DFT results

formula	symmetry	system	functional	remark	result	measured
Ta₃Cr₂Mo₄ intermetallic	P3̄m1, No. 164	-	HSE	doubtful	density of states within about 0.2 eV of the Fermi energy 0.468 states/eV per atom	-
molybdenum manganese aluminum boride MoMn₂AlB₄	Pmmm, No. 47	-	GGA-PBEsol	-	bulk modulus B0 233 GPa	-
zinc(II) oxide	P3m1, No. 156	uniaxially strained by -1.2% along [112̄0]	GGA-PBEsol	-	computed minimum direct band gap 0.590 eV	unstrained ZnO (P63mc): band gap 3.37 eV (300 K)
strontium manganese arsenide SrMnAs₂	I4/mmm, No. 139	1.5 GPa	WC	-	largest local magnetic moment (spin contribution) 3.401 Bohr magnetons	-
1T-Gd₂CCl₂	P3̄m1, No. 164	-	HISS	-	magnetic moment 2.80 μ_B/atom	-
CuThPO	P4/nmm, No. 129	(110) in-plane biaxial strain of +1%	GGA-PBEsol	-	spectral reflectance at 589 nm 43.74 %; real part of the complex refractive index at 589 nm 4.397; extinction coefficient at 589 nm 1.461; real part of the complex refractive index at 193 nm 2.392; extinction coefficient at 193 nm 2.275	-
half-Heusler NiYSb	-	(001) in-plane biaxial strain of -0.8%	r²SCAN	-	orientationally averaged effective hole mass (harmonic average) 0.234 m0; ΔE vs. the undeformed cell 2.062 meV/atom; half-trace of the in-plane stress tensor (compression negative) -1.881 GPa	-
MnFe₃Pt intermetallic	I4mm, No. 107	-	r²SCAN	-	magnetic moment 2.51 μ_B/atom	-
strontium vanadium nitride Sr₃VN₃	Cmcm, No. 63	constrained to the Sr₃NbN₃ lattice	HSE	-	computed minimum direct band gap 2.010 eV	-
PuCo2	Fd-3m	-	r²SCAN	doubtful: the cell isn't fully relaxed	magnetic moment 2.10 μ_B/atom	-
CoAu₇ intermetallic	I4/mmm, No. 139	constrained to the CoPd₇ lattice	DFT-LDA	-	magnetic moment 0.16 μ_B/atom	-
Ga2Al2N3P	Cm	+2% uniaxial strain along [001]	PET-OMat-S (machine-learned potential)	-	ΔE vs. the undeformed cell 2.857 meV/atom; uniaxial tensile stress (negative in compression) 3.467 GPa	-
tantalum cobalt germanide TaCoGe₂	P4/nmm, No. 129	-	HSEsol	-	volume per atom 14.1 Å3/atom	-
HgSnSeTe	P4/mmm	-	DFT-LDA	-	density of states within about 0.2 eV of the Fermi energy 0.385 states/eV per atom; average Fermi velocity 6.502 10⁵ m/s	-
NbSiC₂	R3m, No. 160	-	DFT-LDA	-	density of states within about 0.2 eV of the Fermi energy 0.471 states/eV per atom; average Fermi velocity 3.283 10⁵ m/s	-
MgIr2Ga2	P4/mbm	at 1.5 GPa	HSE12s	-	computed band gap 0.00 eV	-
Eu₂O₂Se	P3̄m1, No. 164	[112̄0] axis strained by +4.5%, remaining dimensions unchanged	GGA-PBEsol	-	magnetic moment 2.40 μ_B/atom	-
V₂OH₂F₂	C2/c, No. 15	-	r²SCAN	doubtful	orientationally averaged effective hole mass (harmonic average) 3.815 m0	-
Hf₃RuRh₂ intermetallic	P4/mmm, No. 123	-	r²SCAN	-	volume per atom 17.0 Å3/atom	-
D1a Ni₄Mo	-	(110) in-plane biaxial strain of +2%	r²SCAN	-	volume per atom 11.6 Å3/atom	unstrained Ni4Mo (I4/m): volume 11.66 Å³/atom (diffraction)
indium lead iron chloride In₂PbFeCl₆	R3̄, No. 148	uniaxially strained by -1.6% along [112̄0]	AM05	-	magnetic moment 0.40 μ_B/atom	-
Cd₈SeS₃Te₄	C2, No. 5	-	r²SCAN	-	formation energy from the elements -0.66 eV/atom	-
Y2Hg2In	P4/mbm	-4.5% biaxial strain in the (100) plane	GGA-PBEsol	-	density of states within about 0.2 eV of the Fermi energy 0.686 states/eV per atom; ΔE vs. the undeformed cell 31.33 meV/atom; half-trace of the in-plane stress tensor (compression negative) -4.221 GPa	-
Ir₇Pt intermetallic	Fmm2, No. 42	uniaxially strained by -3% along [001]	r²SCAN	-	volume per atom 14.3 Å3/atom	-